Calculated properties

Q: What does rigid-ion Morse (force field) give for γ-magnesium orthogermanate (+1.5% [001] uniaxial strain)?
A: The mean atomic volume is 10.4 A^3/atom.
As measured, unstrained Mg2GeO4 (Fd-3m) has a volume of 10.01 Å³/atom (diffraction).

Task: estimate the r2SCAN result for wurtzite silicon carbide (+0.8% [1-100] uniaxial strain).
Answer: wavenumber of the lowest-lying optical phonon at the Brillouin zone centre (negative if imaginary) 270.7 cm-1, lattice thermal conductivity at room temperature, averaged over x, y and z 443.7 W m⁻¹ K⁻¹, lattice thermal conductivity perpendicular to the c axis at room temperature 466.0 W m⁻¹ K⁻¹, κ_L,c(300 K) 399.1 W m⁻¹ K⁻¹ and isotropic average of the lattice thermal conductivity tensor at room temperature in the absence of isotopic disorder 499.0 W m⁻¹ K⁻¹
Experiment gives SiC (6H, P63mc) a thermal conductivity of 4.9 W/(cm K) (single crystal, in the basal plane, 300 K, n-type, N impurity 1e17 per cm3, longitudinal heat flow). Experiment gives unstrained SiC (4H, P63mc) a thermal conductivity of 345 W/(m K) (single crystal, along c, 300 K, semi-insulating). Experiment gives unstrained SiC (6H, P63mc) a thermal conductivity of 490 W/(m K) (300 K).

Q: What does r2SCAN+D3(BJ) give for rhombohedral titanium niobium selenide (Ti2NbSe6) (R-3, no. 148)?
A: The calculated density is 5.604 g/cm^3, the mean NN distance is 2.556 Å, the lattice parameter a is 6.085 Å, the cell parameter along the c axis is 18.36 Å and the mean separation ⟨d⟩ between titanium and its 6 closest neighbors is 2.552 Å.

Task: estimate the r2SCAN+SOC result for diyttrium carbide electride (shear strain of +1.5% between the [11-20] and [1-100] directions).
Answer: average DOS within approximately ±0.2 eV of the Fermi level 0.771 states/eV per atom and Fermi-surface average of v_F 2.296 10⁵ m/s

Task: estimate the PBEsol result for SnGe3Si6 (R3m).
Answer: Voigt–Reuss–Hill shear modulus 46.93 GPa, Young's modulus (Voigt–Reuss–Hill average) 117.0 GPa, C11 141.3 GPa, C12 48.84 GPa, C13 36.94 GPa and C33 163.4 GPa

Task: estimate the TASK result for LiCl3 (R-3m).
Answer: calculated smallest direct gap 2.867 eV

Task: estimate the MACE-MPA-0 (machine-learned potential) result for tetragonal Ca3Ir2Au intermetallic (P4/mmm, no. 123).
Answer: C44 38.60 GPa, Poisson's ratio (Voigt–Reuss–Hill average) 0.324, longitudinal sound speed in the polycrystalline material 3.354 km s⁻¹, v_t (polycrystal) 1.712 km s⁻¹ and elastic-constant Debye temperature T_D 205.9 K

Q: What does r2SCAN+SOC give for tetragonal zirconium tungsten silicide (Zr2WSi2) (P4/mbm, no. 127) (remark: doubtful: it includes the strain energy of another functional's geometry)?
A: The formation energy per atom is -0.78 eV atom⁻¹.